Simulation summary

HSE gives Mg3O16Pt4Zn5 in P2 a mean atomic volume of 11 Å³ per atom.
rev-vdW-DF2 predicts that 3R-MoS2 in R3m has a mean atomic volume of 18 Å³ per atom. When it is measured, the volume is 17.61 Å³/atom (diffraction).
r²SCAN predicts that Al3TeS2 in Cm has a mean atomic volume of 26 Å³ per atom.
r2SCAN+rVV10 gives Be2MgP2 in P-3m1 a mean atomic volume of 14 Å³ per atom.
r²SCAN gives Ge3KNi4 in P4/mmm a mean atomic volume of 17 Å³ per atom.
GGA-PBEsol predicts that B2Co2U in I4/mmm has a mean atomic volume of 11 Å³ per atom.
r2SCAN+rVV10 gives Sn2SbTe in R-3m a mean atomic volume of 31 Å³ per atom.
r2SCAN+rVV10 predicts that Cs4ZnSe4 in P21212 has a mean atomic volume of 42 Å³ per atom.
r²SCAN predicts that Hf2LuN8Ta4 in P2/m has a mean atomic volume of 12 Å³ per atom.
r²SCAN gives Co2Sn3 in C2/c a mean atomic volume of 19 Å³ per atom.
r²SCAN gives Co2GeSiTa2 in I-42d a mean atomic volume of 15 Å³ per atom.
r²SCAN gives N5TaTi4 in I4/m a mean atomic volume of 10 Å³ per atom.
r2SCAN+U+rVV10 predicts that B2Co9O50Si16Ti3 in P-1 has a mean atomic volume of 11 Å³ per atom.
r²SCAN gives Lu4Ga12H in C2/m (no spin) a mean atomic volume of 17 Å³ per atom.
r²SCAN predicts that BaN6Ni30 in Cmmm has a mean atomic volume of 12 Å³ per atom.
r²SCAN gives CuAu-ordered GaAlAs2 in P-4m2 a mean atomic volume of 23 Å³ per atom.
r²SCAN predicts that Mg2O4Pt in P1 has a mean atomic volume of 11 Å³ per atom.
r²SCAN predicts that SrLaAlO4 in C2/m has a mean atomic volume of 13 Å³ per atom.
r²SCAN gives MnTa3S6 in P6322 a mean atomic volume of 18 Å³ per atom.
r²SCAN predicts that As6Ca10O25 in P-6 has a mean atomic volume of 14 Å³ per atom.
r²SCAN predicts that AgIrO8S2 in C2/m has a mean atomic volume of 13 Å³ per atom.
r²SCAN gives BaCeO5 in Pmmm a mean atomic volume of 14 Å³ per atom.
HSEsol predicts that Ag4CuGe8Na19Se28 in P1 has a mean atomic volume of 25 Å³ per atom.
r2SCAN+D4 predicts that Bi3IO2S2 in P4mm has a mean atomic volume of 23 Å³ per atom.